{"formula": "P3O4Br", "sg": "P4/mmm", "xc": "DFT (LDA)", "computed energy gap [eV]": 0.0}
{"formula": "BaCu₂S₂", "sg": "P-3m1", "xc": "PBEsol+D3", "computed energy gap [eV]": 0.7, "lab value": "BaCu2S2 (phase not stated): band gap 2.3 eV"}
{"formula": "Pb₃CdSn₂Te₆", "sg": "Amm2", "xc": "HISS", "remark": "doubtful", "computed energy gap [eV]": 0.2}
{"formula": "HfSn₂GeO₈", "sg": "C2/m", "case": "at the lattice parameters of HfTi₂GeO₈", "xc": "DFT-HSE06", "computed energy gap [eV]": 4.8}
{"formula": "ordered Cd₀.₇₅Zn₀.₂₅Se", "sg": "P-43m", "case": "pressurized to 10 GPa", "xc": "DFT-HSE06", "computed energy gap [eV]": 2.1}
{"formula": "Ag2Ga2SSe3", "sg": "C2", "case": "+1.6% biaxial strain in the (001) plane", "xc": "GLLB-SC", "computed energy gap [eV]": 1.3}
{"formula": "FrK₄Br₅", "sg": "Immm", "case": "ε_[010] = +1.2%, uniaxial", "xc": "DFT-HSE06", "computed energy gap [eV]": 5.2}
{"formula": "CsRbTe", "sg": "F-43m", "xc": "RS-DDH", "computed energy gap [eV]": 3.4}
{"formula": "HfRuRhGa", "sg": "F-43m", "case": "+1.5% (001) biaxial strain", "xc": "rev-vdW-DF2", "computed energy gap [eV]": 0.0}
{"formula": "Co₂AgAl₃", "sg": "P4/mmm", "xc": "DFT-PBEsol", "computed energy gap [eV]": 0.0}
{"formula": "Mg2Pd2Al", "sg": "C2/m", "xc": "DFT-PBEsol", "computed energy gap [eV]": 0.0}
{"formula": "Cs2SrMnI2Br4", "sg": "I4/mmm", "xc": "DFT (LDA)", "computed energy gap [eV]": 1.7}
{"formula": "CdRhNiPb", "sg": "F-43m", "xc": "r²SCAN-L", "computed energy gap [eV]": 0.0}
{"formula": "MgCdPd₃Si", "sg": "R3m", "case": "ε_[1-100] = +0.8%, uniaxial", "xc": "DFT-HSE06", "computed energy gap [eV]": 0.0}
{"formula": "TiAgCu₂", "sg": "Fm-3m", "xc": "PBEsol+SOC", "computed energy gap [eV]": 0.0}
{"formula": "HfTeH₂", "sg": "R3m", "xc": "DFT-HSE06", "computed energy gap [eV]": 0.8}
{"formula": "FrBrCl", "sg": "C2/m", "xc": "AK13", "computed energy gap [eV]": 2.7}
{"formula": "InGaSe₃", "sg": "Cmc2₁", "xc": "r²SCAN+D3(BJ)", "computed energy gap [eV]": 1.4}
{"formula": "hexagonal Sb₂Te", "sg": "P-3m1", "case": "uniaxial ε_[1-100] = +1.6%, ε⊥ = 0", "xc": "r²SCAN+D3(BJ)", "computed energy gap [eV]": 0.0}
{"formula": "MgPdF₆", "sg": "Fm-3m", "xc": "DFT-PBEsol", "computed energy gap [eV]": 1.4}
{"formula": "ordered Mg₀.₂₅Hg₀.₂₅Zn₀.₅Te", "sg": "I-4", "xc": "DFT-HSE06", "computed energy gap [eV]": 1.7}
{"formula": "BN", "sg": "P-6m2", "case": "ε_[1-100] = -4.5%, uniaxial", "xc": "GFN1-xTB (tight binding)", "computed energy gap [eV]": 4.1, "lab value": "unstrained BN (P-6m2): optical gap 6.04 eV (deep-UV cryogenic micro-photoluminescence of the exciton)"}
{"formula": "Ba4Li3AgP4", "sg": "Imm2", "xc": "DFT-HSE06", "computed energy gap [eV]": 1.4}
{"formula": "YGdAl₄", "sg": "F-43m", "xc": "DFT-PBEsol", "computed energy gap [eV]": 0.0}